First-principles data

According to DFT-r2SCAN, Ni<sub>3</sub>Zn (I4/mmm) has a formation energy of -0.11 eV per atom.
According to r2SCAN+U, orthorhombic LaFeO<sub>3</sub> has a formation energy of -2.85 eV per atom. In experiments on it, the formation enthalpy is -1374 kJ/mol (298 K).
According to DFT-r2SCAN, RbLuF<sub>4</sub> (P-6) has a formation energy of -3.85 eV per atom.
At the r2SCAN+rVV10 level, ZnIn<sub>2</sub>S<sub>4</sub> (P2<sub>1</sub>/m) shows a formation energy of -0.82 eV per atom.
According to DFT-r2SCAN, Li2SiN2 (I-42d) has a formation energy of -1.07 eV per atom.
According to DFT-r2SCAN, KNbV<sub>2</sub>O<sub>8</sub> (R-3) (without spin polarization) has a formation energy of -2.63 eV per atom.
According to r2SCAN+U, CoMnF<sub>4</sub> (P2/m) has a formation energy of -2.60 eV per atom.
At the DFT-r2SCAN level, ScInO<sub>3</sub> (R3c) shows a formation energy of -2.81 eV per atom.
According to DFT-r2SCAN, BePdF<sub>6</sub> (P1) has a formation energy of -2.14 eV per atom.
According to rev-vdW-DF2, LaYTe<sub>3</sub> (R3m) has a formation energy of -1.42 eV per atom.
At the r2SCAN+U+rVV10 level, MoCl<sub>3</sub> (Pm-3m) shows a formation energy of -1.01 eV per atom. Measurements on MoCl3 (phase not stated) find a formation enthalpy of -393.1 kJ/mol (298 K).
According to r2SCAN+U, La<sub>2</sub>Be<sub>2</sub>MnO<sub>7</sub> (P2<sub>1</sub>2<sub>1</sub>2) has a formation energy of -3.02 eV per atom.
At the DFT-r2SCAN level, ZrV<sub>2</sub>H<sub>5</sub> (R3) shows a formation energy of -0.34 eV per atom.
According to r2SCAN+rVV10, LiOH·3H<sub>2</sub>O (P1) has a formation energy of -1.19 eV per atom.
At the DFT-r2SCAN level, Ca3Ta2O8 (P1) shows a formation energy of -3.31 eV per atom.
At the DFT-HSE06 level, Y<sub>3</sub>CuGeSe<sub>7</sub> (P6<sub>3</sub>) shows a formation energy of -1.47 eV per atom.